Computed values

crystal; symmetry; case; functional; remark; calculated minimum direct band gap [eV]; measured
cubic Al₅Er₃O₁₂; Ia3̄d; -; HSE06+D3; 4f levels left out; 6.48; -
monoclinic Mn₂Al₃Si₃O₁₄H₃; P2₁/m; -; r²SCAN0; -; 6.55; -
calcite-type FeBO₃; -; -; B3LYP; -; 3.52; -
cubic SrCl₂; -; -; rVV10; -; 5.20; band gap = 7.5 eV
orthorhombic Tl₃PS₄; Pnma; structure relaxed with r2SCAN+rVV10; GLLB-SC; -; 3.32; band gap = 2.2 eV (from P K emission and absorption edges, error 0.3 eV, X-ray emission and absorption)
orthorhombic YbCl₂; Pbca; -; GGA-PBE; -; 0.86; -
tetragonal PbLi₂GeS₄; I4̄2m; -; r²SCAN, corrected for spin-orbit coupling; -; 1.82; -
TlInP2Se6; P-1; -; optB86b-vdW; -; 1.43; -
cotunnite-type PbBr2; Pnma; on the r2SCAN+rVV10 structure; G0W0 from r²SCAN; -; 4.80; optical gap = 3.97 eV (8 K, polarized reflectance)
hexagonal Ga₃SmK₃B₁₂S₁₂I; P6₃22; -; r²SCAN; 4f levels left out; 2.78; optical gap = 2.35 eV (diffuse reflectance)
orthorhombic Ru₃Ba₄O₁₀; Cmce; -; r²SCAN0; -; 2.88; -
ZnAs; Pbca; on the r2SCAN structure; G0W0 from r²SCAN; -; 1.33; -
WCl4; C2/m; -; GGA-PBE; -; 0.39; -
orthorhombic Cd₃Cs₂Te₄; Ibam; structure relaxed with r2SCAN+rVV10; G0W0 from HSE06; -; 3.08; band gap = 2.45 eV (direct)
orthorhombic Ca₁₀Ge₁₆B₆O₅₁; Pba2; at the r2SCAN geometry; mTASK; -; 5.08; -
monoclinic PbAg₇P₃S₁₂; P2₁/c; at the r2SCAN geometry; G0W0 from r²SCAN, plus r²SCAN's shift by spin-orbit coupling; -; 2.54; -
alpha-CdSO₄; Pmn2₁; -; r²SCAN+D3; -; 4.41; -
Ga2Sn2S5; Pna21; on the r2SCAN structure; DD-r²SCANH with spin-orbit coupling; -; 2.64; -
monoclinic EuKGeS₄; P2₁; -; B3LYP; -; 1.19; band gap = 1.71 eV
B1 RbI; -; structure relaxed with r2SCAN+rVV10; DD-r²SCANH with spin-orbit coupling; -; 6.24; band gap = 6.1 eV (rocksalt)
monoclinic Hg₂SO₄; P2/c; -; rev-vdW-DF2; -; 2.68; -
Mg2GeSe4; Pnma; -; SCAN; -; 1.91; band gap = 2.02 eV (orthorhombic, single crystal)
antifluorite Li₂O; -; at the r2SCAN geometry; PBE0; -; 7.89; -
Rh2O3; R-3c; on the r2SCAN structure; G0W0 from r²SCAN; -; 1.84; Rh2O3 (III, Pbca): band gap = 1.2 eV
YCrO4; I41/amd; -; r²SCAN0; -; 3.43; -
Cs3Sb2I9; P-3m1; -; RPBE; -; 1.88; -
Ge; -; at the r2SCAN geometry; QSGW; -; 1.02; -
hexagonal AlYO₃; -; at the r2SCAN geometry; an optimally tuned hybrid with spin-orbit coupling; -; 6.87; -
geikielite (MgTiO3); R-3; -; HSEsol; -; 5.42; band gap = 3.7 eV (298 K)
tetragonal Tl₆SeI₄; P4/mnc; structure relaxed with r2SCAN+rVV10; G0W0 from r²SCAN; -; 2.48; band gap = 1.86 eV
orthorhombic Lu₇CsSe₁₁; Cmce; -; HSEsol; -; 2.31; -
orthorhombic HgCs₂Se₂; Pbam; structure relaxed with r2SCAN+rVV10; G0W0 from PBE; -; 3.53; optical gap = 3.0 eV (at an unstated temperature, by diffuse reflectance, on a powder)